formula; symmetry; case; theory; remark; calculated minimum direct band gap [eV]; experiment
galena (PbS); Fm-3m; -; HSEsol; -; 0.834; smallest direct gap = 0.41 eV (rocksalt, 300 K)
(010) orthorhombic CdZnO₂ surface; Pmc2₁; 6.1 Å slab; HSE06@PBE; -; 2.255; -
monoclinic Ge₂Si₃; C2/m; -; DFT (PBEsol); -; 0.715; -
CdSiCl6; R3; sheet, 1 layer; rev-vdW-DF2; -; 3.755; -
(112̄0) rhombohedral InGaZnO₄ surface; R3m; 6.6 Å slab; PBE+D3(BJ); -; 1.736; bulk InGaZnO4 (R-3m): band gap = 3.27 eV (powder, optical gap)
Mo4Se5S3; Cm; -; DFT-LDA; -; 1.391; -
orthorhombic SnSi₂Ge₃; Imm2; -; HSE06@PBE; -; 0.892; -
NaBH4; P42/nmc; (001) surface, 5.8 Å film; hybrid DFT (HSE06); -; 6.897; -
(100) monoclinic Ge₄Si surface; C2/m; H-terminated 11.6 Å slab; HSE06@PBE; -; 1.616; Si0.2Ge0.8 (hexagonal (lonsdaleite, 2H) random alloy, P63/mmc): band gap = 0.57 eV (nanostructure, 4 K, photoluminescence)
Sb4Se3Te3; Pm; sheet, 1 layer; PBE+D3; -; 0.936; -
(112̄0) trigonal Mg₂STe surface; P3m1; 10.7 Å slab; DFT-LDA; -; 2.411; -
Ge2STe; Cm; (010) surface, 9.9 Å film; DFT (PBEsol); doubtful: the cells may differ in a second way, such as a distortion that only some of them made, so their differences needn't come from the stated change; 0.680; -